First-principles data

compound  space group  case  theory  remark  result  experiment
tetragonal lanthanum nickel phosphide LaNi2P2  I4/mmm  -  PBEsol+DMFT  -  largest lasting moment of a d shell in the paramagnet 0.035 μB; largest instantaneous moment of a d shell 0.978 μB; mass enhancement of the quasiparticles 1.172  -
C49 TiSi2  Cmcm  +1% biaxial strain in the (100) plane  SevenNet-0 (machine-learned potential)  -  lowest optical phonon at the zone centre (negative if imaginary) 105.4 cm⁻¹  -
rhombohedral lanthanum indium sulfide LaInS2  R-3m  -  PBEsol  doubtful  mean electron effective mass 1.19 electron masses  -
La2Co5NiCu4  Cmmm  -  r2SCAN  -  mean distance from Co to its 8 nearest neighbours 2.514 Å  -
L12 Pt3Co  -  biaxially strained by +1.5% in the (001) plane  PET-OMat-S (machine-learned potential)  -  energy relative to the unstrained cell 4.924 meV/atom; mean in-plane stress, positive in tension 3.479 GPa  -
NaLi2Zr3Rh3Sn3  Imm2  at 3 GPa  HSE06  -  lattice constant a 4.542 Å; lattice constant b 13.63 Å; lattice constant c 6.435 Å; density 8.134 g/cm³; mean distance to the nearest neighbour 2.753 Å; shortest distance from Na to its first shell of neighbours 2.800 Å  -
triclinic Sn2BeMgP2As2  P1  -  B3PW91  -  calculated band gap 1.87 eV  -
trigonal intermetallic LaSn2  P-3m1  -  r2SCAN  -  volume 30.6 Å³ per atom  -
monoclinic Al3In3P5As  Cm  -  PBEsol  -  bulk modulus 74 GPa  -
tetragonal intermetallic HfZnAl2  P4/mmm  -  PET-OMat-S (machine-learned potential)  -  formation energy -0.38 eV per atom  -
monoclinic CrK2OCl5  Cm  -  rev-vdW-DF2+U  -  net magnetic moment 0.11 μB per atom  -
orthorhombic Ga3AlPBi3  Pmm2  lattice fixed to that of Ga3AlPSb3  r2SCAN+D3(BJ)  -  density of states within about 0.2 eV of the Fermi level 0.024 states/eV per atom  -
rhombohedral potassium barium molybdenum oxide K2BaMo2O8  R-3m  under uniaxial strain of +2% in the [1-100] direction  r2SCAN  -  calculated smallest direct gap 5.022 eV  -
Cu3Au-type Pt3Mn  -  biaxially strained by -1% in the (111) plane  LDA (VWN)  -  density of states within about 0.2 eV of the Fermi level 0.877 states/eV per atom; mean Fermi velocity 3.808 10⁵ m/s; spin polarisation near the Fermi level 32.14 %; largest spin moment on one atom 3.674 μB  unstrained Pt3Mn (Cu3Au type, Pm-3m): ordered moment 3.6 μB (for Mn, 77 K, neutron diffraction and magnetization)
tetragonal intermetallic NiAl4Ga  P4/mmm  -  PET-OMat-S (machine-learned potential)  -  lowest optical phonon at the zone centre (negative if imaginary) 131.5 cm⁻¹  -
trigonal V3HfSi2C2  P3m1  -  r2SCAN+SOC  -  density of states within about 0.2 eV of the Fermi level 0.484 states/eV per atom  -
rhombohedral AcRbSeTe  R3m  -  PET-OMat-S (machine-learned potential)  without LO-TO splitting  highest zone-center phonon frequency 127 cm⁻¹  -
rhombohedral NbAu3Se3Te  R3m  -  PET-OMat-S+D3(BJ) (machine-learned potential)  -  formation energy -0.20 eV per atom  -
hexagonal copper(III) fluoride  P6322  biaxially strained by -3% in the (10-10) plane  r2SCAN  -  volume 10.3 Å³ per atom  -
tetragonal Fe2Pb2OS2F2  I4/mmm  (001) biaxial strain, ε_∥ = -3%, ε_⊥ = 0  BEEF-vdW  -  calculated band gap 0.00 eV  -
hexagonal WSi2  P6222  +1% uniaxial strain along [1-100]  LDA  -  volume 13.2 Å³ per atom  unstrained WSi2 (I4/mmm): volume 13.48 Å³/atom (diffraction)
cubic cadmium tin fluoride CdSnF6  Fm-3m  -  MS1  -  formation energy -2.35 eV per atom  -
tetragonal intermetallic CaLaTi4Ir6  I4/mmm  -  LDA (VWN)  doubtful: it includes the strain energy of another functional's geometry  energy of mixing from CaTi2Ir3 and LaTi2Ir3 in the P4/mmm structure 8.288 meV/atom  -
tetragonal intermetallic NbCo4Al5  P4/mmm  -  r2SCAN  -  resistivity at 300 K 10.7 μΩ cm  -
orthorhombic scandium indium nitride Sc2InN3  Immm  pressure: 5 GPa  HSE06  -  volume 11.5 Å³ per atom  -
Ta3CrMo2Co3Pt3  P-1  -  PBEsol  -  calculated band gap 0.00 eV  -
rhombohedral tantalum disulfide  R-3m  under uniaxial strain of -0.8% in the [1-100] direction  LDA  -  density of states within about 0.2 eV of the Fermi level 0.467 states/eV per atom; mean Fermi velocity 5.529 10⁵ m/s; energy relative to the unstrained cell 0.682 meV/atom; uniaxial stress, positive in tension -1.403 GPa  -
tetragonal intermetallic Ti4NbCu3  P4/mmm  -  PBEsol  -  spin polarisation near the Fermi level 1.95 %; largest spin moment on one atom 0.606 μB  -
GaSF  R3m  at 2 GPa  LDA  -  calculated smallest direct gap 3.183 eV  -
SnSi3  P-3m1  -  PBEsol  -  bulk modulus 73 GPa  -
monoclinic hafnium tantalum platinum sulfide HfTa2Pt2S10  C2/m  (100) biaxial strain, ε_∥ = +1.5%, ε_⊥ = 0  rVV10  without LO-TO splitting  highest zone-center phonon frequency 349 cm⁻¹  -
MgIn2GeN4  I-42m  -  r2SCAN+D3(BJ)-ATM  -  hole mass (harmonic mean over directions) 0.344 m_e  -